Compound, Symmetry, Case, Functional, Remark, Calculated band gap [eV], experiment
cubic perovskite BaTiO3, -, -, HSE03, -, 2.93, "band gap 3.41 eV (thermal gap from high-temperature equilibrium conductivity (above 600 C), conductivity minimum vs PO2)"
ordered W0.5Mo0.5SeTe, "P3m1, No. 156", (0001) in-plane biaxial strain of +1%, optB88-vdW, -, 0.45, -
AlB3N4, P-6m2, -, HSE, -, 4.35, -
ScGe2TaO6, "Fm-3m, No. 225", at p = 16 GPa, mBJ, -, 2.82, -
Mo2VN3, "P-3m1, No. 164", at p = 1.5 GPa, RPBE, -, 0.00, -
SnMgS2, "P4mm, No. 99", at p = 2 GPa, LDA, -, 0.00, -
MoSSe, "P-6m2, No. 187", (0001) in-plane biaxial strain of -0.8%, GFN1-xTB (tight binding), doubtful: it relaxed to a cell whose proportions differ from the given one's by over 8%, 0.63, "MoSSe (P3m1): optical gap 1.78 eV (film, 1 layer, 0 K, photoluminescence of the neutral exciton)"
SbI2, -, sheet, GGA-PBEsol, -, 0.00, -
LaYAl2O6, "R32, No. 155", under uniaxial strain of -1% in the [0001] direction, GGA-PBE, -, 4.52, -
ZrHf2NbN4, "Cmmm, No. 65", under uniaxial strain of -2.4% in the [010] direction, GGA-PBEsol, -, 0.00, -
Nb3N5, "Cmcm, No. 63", "uniaxial [100] strain of +3.6%, laterally clamped", vdW-DF-C09, -, 0.61, -
WMoAgAl5, "P4/mmm, No. 123", "+3.6% (100) biaxial strain, out-of-plane dimension fixed", GGA-PBEsol, -, 0.00, -